{"compound": "ScSn", "space_group": "Cmcm", "method": "hybrid DFT (HSE06)", "remark": "without LO-TO splitting", "highest zone-center phonon frequency [cm-1]": 233}
{"compound": "SrPdSb", "space_group": "P63/mmc", "method": "PET-OMAD-S (machine-learned potential)", "remark": "without LO-TO splitting", "highest zone-center phonon frequency [cm-1]": 204}
{"compound": "LaAgOSe", "space_group": "P4/nmm", "system": "+2% uniaxial strain along [001], other dimensions held", "method": "DFT (PBEsol)", "remark": "without LO-TO splitting", "highest zone-center phonon frequency [cm-1]": 426}
{"compound": "Ca₃GeO", "space_group": "Imma, no. 74", "method": "MACE-MPA-0 (machine-learned potential)", "remark": "without LO-TO splitting", "highest zone-center phonon frequency [cm-1]": 337}
{"compound": "tellurium", "space_group": "R3̄, no. 148", "system": "under 1 GPa", "method": "DFT-LDA", "remark": "without LO-TO splitting", "highest zone-center phonon frequency [cm-1]": 128, "lab value": "Te (phase not stated) at ambient pressure: highest zone-centre phonon 142 cm⁻¹ (single crystal, 300 K, transverse mode, E perpendicular to c, infrared reflectivity oscillator fit)"}
{"compound": "Cd₂Hg₂SeS₃", "space_group": "C2, no. 5", "method": "Stillinger-Weber (force field)", "remark": "without LO-TO splitting", "highest zone-center phonon frequency [cm-1]": 361}
{"compound": "YWN3", "space_group": "P21/m", "method": "DFT (PBEsol)", "remark": "without LO-TO splitting", "highest zone-center phonon frequency [cm-1]": 942}
{"compound": "BaMn₂SbAs", "space_group": "I4mm, no. 107", "method": "hybrid DFT (HSE06)", "remark": "not the ground state; doubtful: it relaxed to a cell whose proportions differ from the given one's by over 8%; without LO-TO splitting", "highest zone-center phonon frequency [cm-1]": 200}
{"compound": "lutetium tantalate", "space_group": "P2/c, no. 13", "system": "+2.4% strain applied along the [010] axis", "method": "DFT (r2SCAN)", "remark": "without LO-TO splitting", "highest zone-center phonon frequency [cm-1]": 821}
{"compound": "gallium aluminum bismuth antimonide (Ga₃Al₂Bi₃Sb₂)", "space_group": "C2, no. 5", "system": "+1.6% (001) biaxial strain", "method": "SevenNet-l3i5 (machine-learned potential)", "remark": "without LO-TO splitting", "highest zone-center phonon frequency [cm-1]": 223}
{"compound": "bismuth dioxide", "space_group": "C2/c, no. 15", "system": "-2.4% strain applied along the [100] axis", "method": "DFT (PBEsol)", "remark": "without LO-TO splitting", "highest zone-center phonon frequency [cm-1]": 652}
{"compound": "Sc2RuIn", "space_group": "P4/mmm", "method": "DFT (r2SCAN)", "remark": "without LO-TO splitting", "highest zone-center phonon frequency [cm-1]": 299}
{"compound": "RbBrF₂", "space_group": "P6₃/mmc, no. 194", "system": "+2% (0001) biaxial strain", "method": "hybrid DFT (HSE06)", "remark": "without LO-TO splitting", "highest zone-center phonon frequency [cm-1]": 511}
{"compound": "calcium lanthanum iron oxide (Ca₂LaFeO₆)", "space_group": "Fm3̄m, no. 225", "method": "DFT (PBEsol)", "remark": "not the ground state; without LO-TO splitting", "highest zone-center phonon frequency [cm-1]": 786}
{"compound": "Re₃SnS₆Se₂", "space_group": "P3m1, no. 156", "method": "rVV10", "remark": "without LO-TO splitting", "highest zone-center phonon frequency [cm-1]": 384}
{"compound": "strontium carbonate", "space_group": "Imm2, no. 44", "method": "vdW-DF-C09", "remark": "without LO-TO splitting", "highest zone-center phonon frequency [cm-1]": 1438, "lab value": "SrCO3 (Pnma): highest zone-centre phonon 1546 cm⁻¹ (298 K, Raman spectroscopy)"}